When ordered Hf0.5Ti0.5O2 [No. 119] (at 10 GPa) is calculated with DFT-PBEsol, the lattice parameter along the a axis is 3.844 Å, the c lattice constant is 9.713 Å, the theoretical density is 6.721 g/cm^3, the average nearest-neighbor distance is 1.948 Å, the shortest Hf–X distance (X in the first shell) is 1.984 Å and the longest Hf bond length in the first coordination shell is 2.109 Å. In experiments on Hf0.5Ti0.5O2 (Pbcn) at ambient pressure, the density is 7.21 g/cm³.
When CrTiHfN3 [I4mm] is calculated with DFT-PBEsol, the lattice parameter along the a axis is 3.057 Å, the c lattice constant is 12.82 Å, the theoretical density is 8.878 g/cm^3, the average nearest-neighbor distance is 2.037 Å, the shortest N–X distance (X in the first shell) is 1.957 Å and the longest N bond length in the first coordination shell is 2.295 Å.
We ran rev-vdW-DF2 on nickel(II) bromide [No. 166] and found that its lattice parameter along the a axis is 3.646 Å, its c lattice constant is 18.14 Å, its theoretical density is 5.213 g/cm^3 and its average nearest-neighbor distance is 2.532 Å. When it is measured, a = 3.708, c = 18.3 Å (diffraction) and the density is 5.098 g/cm³ (300 K).
When SnGe2Se3 [No. 8] ((001) plane strained biaxially by -0.8%) is calculated with DFT-PBE, the lattice parameter along the a axis is 17.91 Å, the unit-cell parameter b is 4.034 Å, the c lattice constant is 4.280 Å, the theoretical density is 5.483 g/cm^3, the average nearest-neighbor distance is 2.702 Å and the shortest Se–X distance (X in the first shell) is 2.640 Å.
When ε-indium monoselenide ((0001) plane strained biaxially by +1.5%) is calculated with PBE+D3(BJ), the lattice parameter along the a axis is 4.085 Å, the c lattice constant is 16.36 Å, the theoretical density is 5.444 g/cm^3, the average nearest-neighbor distance is 2.669 Å, the shortest Se–X distance (X in the first shell) is 2.669 Å and the longest Se bond length in the first coordination shell is 2.670 Å. In experiments on unstrained InSe (P-6m2), a = 4.005, c = 16.64 Å (X-ray diffraction). In experiments on unstrained InSe (phase not stated), the density is 5.55 g/cm³.
We ran DFT-PBEsol on θ-dinickel silicide [No. 194] (at 5 GPa) and found that its lattice parameter along the a axis is 3.846 Å, its c lattice constant is 4.874 Å, its theoretical density is 7.737 g/cm^3, its average nearest-neighbor distance is 2.293 Å, its shortest Si–X distance (X in the first shell) is 2.221 Å and its longest Si bond length in the first coordination shell is 2.533 Å. Experimentally, Ni2Si (NiAs type, P63/mmc) at ambient pressure has a = 3.797, c = 4.898 Å (high-temperature phase, above 1214 C). Experimentally, Ni2Si (θ, hexagonal, P63/mmc) at ambient pressure has a density of 7.88 g/cm³ (X-ray).
We ran DFT-PBE on Ba3Ti2SnO9 [No. 65] and found that its lattice parameter along the a axis is 5.761 Å, its unit-cell parameter b is 17.28 Å, its c lattice constant is 4.088 Å, its theoretical density is 6.287 g/cm^3, its average nearest-neighbor distance is 2.174 Å and its shortest Ti–X distance (X in the first shell) is 1.985 Å.
We ran DFT-PBE on Mn2CoNi [Pmmm] (at 8 GPa) and found that its lattice parameter along the a axis is 2.468 Å, its unit-cell parameter b is 3.520 Å, its c lattice constant is 4.939 Å, its theoretical density is 8.803 g/cm^3, its average nearest-neighbor distance is 2.451 Å and its shortest Ni–X distance (X in the first shell) is 2.468 Å.
We ran DFT-PBE on Pb2HfNbO6 [P4/mmm] (at 5 GPa) and found that its lattice parameter along the a axis is 4.079 Å, its c lattice constant is 8.175 Å, its theoretical density is 9.546 g/cm^3, its average nearest-neighbor distance is 2.199 Å and its average Nb-site bond length (6 nearest neighbors) is 2.030 Å.
When Ti5NbN6 [P-3m1] (+0.75% uniaxial strain along [1-100]) is calculated with DFT-r2SCAN, the lattice parameter along the a axis is 3.025 Å, the c lattice constant is 14.85 Å, the theoretical density is 5.900 g/cm^3, the average nearest-neighbor distance is 2.124 Å, the shortest Ti–X distance (X in the first shell) is 2.105 Å and the longest Ti bond length in the first coordination shell is 2.137 Å.
When MgSnSeTe [P4/mmm] (-1.5% uniaxial strain along [110]) is calculated with DFT-PBE, the lattice parameter along the a axis is 4.201 Å, the c lattice constant is 6.116 Å, the theoretical density is 5.378 g/cm^3, the average nearest-neighbor distance is 2.943 Å, the shortest Mg–X distance (X in the first shell) is 2.943 Å and the longest Mg bond length in the first coordination shell is 3.058 Å.
We ran DFT-r2SCAN on WO3 [Pm-3m] and found that its lattice parameter along the a axis is 3.808 Å, its theoretical density is 6.973 g/cm^3, its average nearest-neighbor distance is 1.904 Å, its shortest W–X distance (X in the first shell) is 1.904 Å and its longest W bond length in the first coordination shell is 1.904 Å. Measurements on WO3 (Pm-3m) find a = 3.772 Å (powder). Measurements on WO3 (P21/c) find a density of 7.16 g/cm³ (specific gravity).
When ErGd2Zn9 [No. 166] is calculated with PBE+U, the lattice parameter along the a axis is 5.454 Å and the c lattice constant is 25.88 Å.
When HfZr4O10 [R-3m] is calculated with DFT-PBE, the lattice parameter along the a axis is 3.613 Å, the c lattice constant is 44.25 Å, the theoretical density is 7.007 g/cm^3 and the average nearest-neighbor distance is 2.207 Å.
When Ni3Zn3Ge2 [No. 6] is calculated with DFT-PBEsol, the lattice parameter along the a axis is 4.433 Å, the unit-cell parameter b is 4.204 Å, the c lattice constant is 5.361 Å, the theoretical density is 8.602 g/cm^3, the average nearest-neighbor distance is 2.500 Å and the angle between the a and c axes of the conventional cell is 90.24 deg.
When AgCr2ReO8 [No. 82] is calculated with PBE+U, the lattice parameter along the a axis is 5.018 Å and the c lattice constant is 11.95 Å.